{"compound": "2H-niobium diselenide", "space_group": "P6_3/mmc", "system": "(0001) surface", "method": "r2SCAN+rVV10", "E_vac − EF [eV]": 5.63, "observed": "NbSe2 (P63/mmc): work function = 5.9 eV"}